First-principles data

| Crystal | Symmetry | System | observed | Theory | Remark | ω_max(Γ) [cm⁻¹] |
|---|---|---|---|---|---|---|
| SnSb | P4/mmm | +1.5% uniaxial strain along [110] | - | PET-OMAD-S (machine-learned potential) | without LO-TO splitting | 124 |
| β-LiAl | Fd-3m, #227 | - | - | WC | without LO-TO splitting | 389 |
| MgCd2O3 | P-3m1, #164 | -1% biaxial strain in the (0001) plane | - | DFT (PBE) | without LO-TO splitting | 488 |
| tetragonal WSi2 | I4/mmm | -0.5% biaxial strain in the (100) plane | WSi2 (I4/mmm): highest zone-centre phonon = 450 cm⁻¹ (film, Raman scattering) | DFT (PBEsol) | without LO-TO splitting | 460 |
| K2HF | P4/mmm, #123 | +2% biaxial strain in the (110) plane | - | DFT (PBEsol) | without LO-TO splitting | 619 |
| LiBiO3 | R-3c, #167 | - | - | DFT (PBE) | without LO-TO splitting | 586 |
| B2NP | R3m | +0.8% biaxial strain in the (11-20) plane | - | GFN1-xTB (tight binding) | without LO-TO splitting | 933 |
| MgPb | Pmma, #51 | +3% biaxial strain in the (001) plane | - | EAM (force field) | doubtful: it relaxed to a cell whose proportions differ from the given one's by over 8%; without LO-TO splitting | 186 |
| MgHg5Se3Te3 | P3m1, #156 | - | - | PET-OMat-S (machine-learned potential) | without LO-TO splitting | 230 |
| SrCuSb | F-43m, #216 | - | - | DFT (PBE) | without LO-TO splitting | 149 |
| paraelectric LiTaO3 | - | -1.5% uniaxial strain along [1-100] | - | SevenNet-l3i5 (machine-learned potential) | without LO-TO splitting | 889 |
| KFeTe2 | C2/c, #15 | - | - | PET-OMat-S (machine-learned potential) | without LO-TO splitting | 247 |
| CuZr | Pm-3m | - | - | EAM (force field) | without LO-TO splitting | 191 |
| Pb2SSe | R-3m, #166 | +3% biaxial strain in the (11-20) plane | - | DFT (PBE) | without LO-TO splitting | 176 |
| BaRhAgIn2 | I4mm | - | - | SevenNet-0 (machine-learned potential) | doubtful: it relaxed to a cell whose proportions differ from the given one's by over 8%; without LO-TO splitting | 170 |
| YScAlN3 | P3m1, #156 | -2.4% uniaxial strain along [1-100] | - | DFT-LDA | without LO-TO splitting | 684 |
| BSb | - | sheet | - | DFT-LDA | without LO-TO splitting | 734 |
| zinc-blende HgSe | F-43m, #216 | +4.5% biaxial strain in the (001) plane | unstrained HgSe (F-43m): highest zone-centre phonon = 133 cm⁻¹ (90 K, Raman scattering) | vdW-DF-cx | without LO-TO splitting | 122 |
| YSn3 | Fm-3m, #225 | - | - | DFT (PBEsol) | without LO-TO splitting | 108 |
| SrAl2Ag | P4/mmm, #123 | - | - | DFT (PBEsol) | without LO-TO splitting | 267 |
| Mg2SnSe3 | P-3m1, #164 | - | - | SevenNet-0 (machine-learned potential) | without LO-TO splitting | 273 |
| Ga2AlPAs2 | Pm, #6 | - | - | SevenNet-0 (machine-learned potential) | without LO-TO splitting | 355 |
| Zr6GaAl5 | C2/m, #12 | - | - | PET-OMAD-S (machine-learned potential) | without LO-TO splitting | 306 |
| PdGa2Si2 | P-3m1, #164 | - | - | PET-OMAD-S (machine-learned potential) | without LO-TO splitting | 429 |
| CdZnS2 | P3m1, #156 | -2.4% uniaxial strain along [0001] | - | DFT (PBEsol) | without LO-TO splitting | 333 |
| Ta2W2MoN5 | C2, #5 | - | - | PET-OMat-S (machine-learned potential) | without LO-TO splitting | 567 |
| Ga2B2N3P | Cm, #8 | - | - | PET-MAD-S 1.6 (machine-learned potential) | without LO-TO splitting | 983 |
| L1₀-ordered AuAg | - | - | - | PBE+D3(BJ) | without LO-TO splitting | 170 |
| 1T-NiTe2 | P-3m1 | -3% uniaxial strain along [0001] | - | DFT-LDA | without LO-TO splitting | 227 |
| NaSc2FeO6 | R-3, #148 | - | - | DFT (PBEsol) | without LO-TO splitting | 700 |
| SrPbF4 | P4/mmm, #123 | - | - | PET-MAD-S 1.6 (machine-learned potential) | without LO-TO splitting | 334 |
| CsLiGe2 | Imm2, #44 | - | - | PET-MAD-S 1.6 (machine-learned potential) | doubtful: it relaxed to a cell whose proportions differ from the given one's by over 8%; without LO-TO splitting | 375 |